DFT results

## NaCl-type MgSe, pressurized to 1.5 GPa
PBE0 results
calculated smallest valence-to-conduction band gap at the same k-point: 4.384 eV
lab value: MgSe (zinc blende, F-43m) at ambient pressure: band gap = 4.05 eV (300 K)

## RbLi2SbBr6 (#148)
PBE0 results
calculated smallest valence-to-conduction band gap at the same k-point: 4.434 eV

## HfO2 (P-3m1)
DFT (LDA) results
calculated smallest valence-to-conduction band gap at the same k-point: 4.766 eV
lab value: HfO2 (phase not stated): smallest direct gap = 5.9 eV

## chalcopyrite AgGaSe$_2$ (I$\bar{4}$2d, tetragonal), pressurized to 1.5 GPa
hybrid DFT (HSE06) results
calculated smallest valence-to-conduction band gap at the same k-point: 1.455 eV
lab value: AgGaSe2 (I-42d) at ambient pressure: band gap = 1.83 eV

## CdZn$_2$Se$_3$ (P3m1, trigonal)
SCAN0 results
calculated smallest valence-to-conduction band gap at the same k-point: 2.750 eV

## Al4 S2 Se1 Te1 (R3m, No. 160)
GW (G0W0 from r2SCAN) results
calculated smallest valence-to-conduction band gap at the same k-point: 2.561 eV

## MgZn4Se3Te2 (Cm), -1% biaxial strain in the (001) plane
DFT (r2SCAN) results
calculated smallest valence-to-conduction band gap at the same k-point: 1.771 eV

## InAl$_3$P$_3$Sb (P3m1, trigonal)
DFT-PBEsol results
calculated smallest valence-to-conduction band gap at the same k-point: 0.334 eV

## SrCaBi$_2$O$_6$ (R3, rhombohedral), -2.25% biaxial strain parallel to (10$\bar{1}$0)
revPBE0 results
calculated smallest valence-to-conduction band gap at the same k-point: 4.460 eV
energy difference ΔE with respect to the unstrained lattice: 6.457 meV atom⁻¹
average in-plane stress (tensile positive): -3.047 GPa

## MgSiP$_2$O$_8$ (C2/m, monoclinic)
hybrid DFT (HSE06) results
calculated smallest valence-to-conduction band gap at the same k-point: 7.131 eV

## Mg$_2$Pb$_2$SSe$_3$ (P3m1, trigonal)
mTASK results
calculated smallest valence-to-conduction band gap at the same k-point: 2.974 eV

## HfRuIrAl (F-43m), on the lattice of TiRuIrAl
M11 results
calculated smallest valence-to-conduction band gap at the same k-point: 4.605 eV

## CsSrIrH$_6$ (F$\bar{4}$3m, cubic)
TPSS results
calculated smallest valence-to-conduction band gap at the same k-point: 3.333 eV

## GaAl$_3$N$_4$ (P$\bar{4}$m2, tetragonal)
ωB97X results
calculated smallest valence-to-conduction band gap at the same k-point: 9.761 eV
lab value: Al0.75Ga0.25N (alloy, wurtzite, P63mc): band gap = 5.25 eV (film, 300 K, deep-UV photoluminescence)

## Sr$_2$STe (P4/mmm, tetragonal), in the Ba$_2$STe lattice
SG4 results
calculated smallest valence-to-conduction band gap at the same k-point: 2.070 eV

## BeZnS2 (P-4m2), at 6 GPa
GW (G0W0 from PBE) results
calculated smallest valence-to-conduction band gap at the same k-point: 4.309 eV